PBE+U gives orthorhombic Gd₄CuSn₈ in Pmm2, no. 25 a magnetic moment per atom of 2.20 μB per atom.

Measurements on HoB2 (P6/mmm) find a net moment of 3 μB/atom (in a field of 5 T, at 2 K, by magnetisation, on a single crystal). WC predicts that AlB2-type HoB₂ ((0001) plane strained biaxially by +2%, remaining dimensions unchanged) has a magnetic moment per atom of 1.27 μB per atom.